Crystal & Space group & Case & Method & Remark & Result & expt. \\
\hline
copper indium telluride(1 0 0) slab & Pmn2$_{1}$ & 8.8 Å thick layer & HISS+SOC & - & theoretical minimum direct band gap 1.458 eV & bulk CuInTe2 (I-42d): band gap 1.06 eV \\
SrN & C2/m & (001) surface, 13.3 Å film & HSE06 hybrid DFT & - & theoretical band-gap energy 0.00 eV & - \\
Y$_{3}$Sc$_{3}$AsS$_{5}$ & Cm & - & r2SCAN meta-GGA & - & average distance between Sc and its 6 nearest neighbours 2.679 angstrom; average distance between Y and its 6 nearest neighbours 2.752 angstrom & - \\
Ta4SnC2As & P-6m2 & (11-20) surface, 8.1 Å film & PET-MAD-S 1.6 (machine-learned potential) & - & surface energy per unit area 2.30 J/m² & - \\
SrMgAg & - & slab cut parallel to the (100) plane, roughly 9 angstroms thick, using the ordered phase's crystallographic axes, outermost silver atoms replaced by mercury & r2SCAN meta-GGA & doubtful & near-Fermi-level density of states (DOS, window half-width ≈ 0.2 eV) 0.762 states/eV per atom & - \\
Sr2Ni4AlGe3 & P-4m2 & neutral Al-on-Ni antisite (site 2 of 3), 30-atom cell, from the pure elements & PET-OMat-S (machine-learned potential) & - & formation energy E$_{f}$ 0.08 eV & - \\
NbVO$_{5}$ & Pmn2$_{1}$ & substitutional Mo impurity at the Nb site, Mo doping level: 25% & DFT-LDA & - & total magnetization of the cell 0.999 μB; largest on-site spin moment 0.715 μB & - \\
Ca$_{2}$PtPd(1 1 0) slab & Fm$\bar{3}$m & 4.9 Å thick layer & HSEsol & - & theoretical band-gap energy 0.00 eV & - \\
TiMnGaC & P6$_{3}$mc & - & PBEsol+DMFT & - & largest lasting magnetic moment of any d shell in the paramagnetic regime 0.591 μB; largest unscreened (instantaneous) d-shell local moment 2.026 μB & - \\
RbLiCrO$_{4}$ & P6$_{3}$ & substitutional Zn impurity at the Li site, 1 out of 6 & r2SCAN+rVV10 & - & substitution energy E$_{sub}$ 2.13 eV & - \\
Zr5AgIn4 & P4/mmm & - & r2SCAN meta-GGA & - & lattice constant a 3.138 angstrom; lattice constant c 21.80 angstrom; mass density 7.912 g/cm³; average nearest-neighbour interatomic distance 3.093 angstrom; min. internuclear distance 3.002 angstrom & - \\
Co$_{2}$Ni$_{3}$PtSi$_{6}$ & Pm & - & HSE06 hybrid DFT & doubtful: it includes the strain energy of another functional's geometry & mixing energy relative to CoNi$_{2}$Si$_{3}$ and CoPt$_{2}$Si$_{3}$ in the P21/m structure 11.86 meV/atom & - \\
Pd$_{2}$AgZn$_{6}$(10$\bar{1}$0) slab & P$\bar{6}$2m & 19.2 Å thick layer & DFT (PBEsol) & - & theoretical band-gap energy 0.00 eV & - \\
LiH$_{2}$N & - & neutral missing H atom in a sheet, calculated in a cell of 48 atoms & TM & doubtful: the result may have an error that comes from the set-up or the analysis & largest on-site spin moment 0.584 μB & - \\
CrIn$_{2}$SbO$_{8}$ & Cmmm & - & r2SCAN meta-GGA & - & lattice constant a 6.587 angstrom; lattice constant b 6.792 angstrom; lattice constant c 6.253 angstrom & - \\
Ti4VN4 & I4/m & (001) surface, 6.3 Å film & r2SCAN+D3(BJ) & - & E$_{vac}$ − E$_{F}$ 2.93 eV & - \\
Cd3HgZn2Te6 & P3m1 & - & DFT-LDA & - & theoretical largest eigenvalue gap in the neighborhood of the Fermi level 0.263 eV; theoretical E$_{LUMO}$ − E$_{HOMO}$ 0.263 eV & - \\
ordered Zr$_{1.75}$Ti$_{0.25}$Si & Amm2 & - & PET-OMat-S (machine-learned potential) & - & VRH shear modulus G 84.35 GPa; Young's modulus (Voigt–Reuss–Hill average) 205.9 GPa; highest phonon frequency at q = 0 for the cell used in the calculation 341.8 1/cm; mixing energy relative to Zr$_{2}$Si and Ti$_{2}$Si in the I4/mcm structure 20.94 meV/atom; Voigt-Reuss-Hill Poisson ratio ν$_{VRH}$ 0.221; polycrystalline longitudinal sound velocity 6.365 km s⁻¹ & - \\
MgPt5Pd2 & C2/m & Ni substituting for Pd, 1 in 8 & AM05 & doubtful: it includes the strain energy of another functional's geometry & substitution energy E$_{sub}$ 0.18 eV & - \\
Ca2La2AlGaS8 & Pm & - & WC & doubtful: it includes the strain energy of another functional's geometry & mixing energy relative to CaLaAlS$_{4}$ and CaLaGaS$_{4}$ in the P21/m structure 0.143 meV/atom & - \\
SrHfPt(1 0 0) slab & P4/nmm & 7.0 Å thick layer & r2SCAN meta-GGA & - & near-Fermi-level density of states (DOS, window half-width ≈ 0.2 eV) 1.137 states/eV per atom & - \\
TiRhCu & I4mm & (110) surface, 4.4 Å film & r2SCAN+SOC & - & E$_{vac}$ − E$_{F}$ 4.45 eV & - \\
Hf$_{6}$PtSe$_{2}$ & P$\bar{6}$2m & - & PET-MAD-S 1.6 (machine-learned potential) & - & heat of formation -0.76 eV per atom & - \\
RhCu(0 0 1) slab & I4$_{1}$/amd & 11.1 Å thick layer & HSE06 hybrid DFT & - & near-Fermi-level density of states (DOS, window half-width ≈ 0.2 eV) 0.614 states/eV per atom & - \\
AgCuZnSiTe4 & I-4 & Ga substituting for Si, 1 in 4 & DFT (PBEsol) & - & theoretical E$_{LUMO}$ − E$_{HOMO}$ 0.000 eV & - \\
SrZnGa2 & Cmcm & (110) surface, 8.5 Å film & r2SCAN+D3(BJ) & - & surface energy per unit area 0.93 J/m² & - \\
vanadyl molybdate & Cm & - & r2SCAN meta-GGA & - & volume per atom 11.9 Å³ per atom & VMoO5 (P4/n): volume 13.30 Å³/atom (diffraction) \\
Ti2CrIr & Fm-3m & (110) surface, 4.3 Å film & r2SCAN+rVV10 & - & near-Fermi-level density of states (DOS, window half-width ≈ 0.2 eV) 0.833 states/eV per atom; spin polarization around the Fermi energy -6.83 %; largest on-site spin moment 3.594 μB & - \\
PdAu$_{2}$Sn$_{6}$(1 0 0) slab & C2/m & 15.1 Å thick layer & HSE12s & - & E$_{vac}$ − E$_{F}$ 4.40 eV & - \\
Zr6AgIn & Pm-3 & neutral Ag vacancy, 32-atom cell, from the pure elements & DFT-LDA & doubtful: it includes the strain energy of another functional's geometry & formation energy E$_{f}$ 3.31 eV & - \\
Pt3GeBi5 & - & (10-10) film, about 11 Å thick (on the ordered crystal's own axes) & DFT-LDA & - & near-Fermi-level density of states (DOS, window half-width ≈ 0.2 eV) 0.586 states/eV per atom & - \\
IrPt23Ag8 & P4/mmm & - & DFT (PBEsol) & - & near-Fermi-level density of states (DOS, window half-width ≈ 0.4 eV) 0.880 states/eV per atom & - \\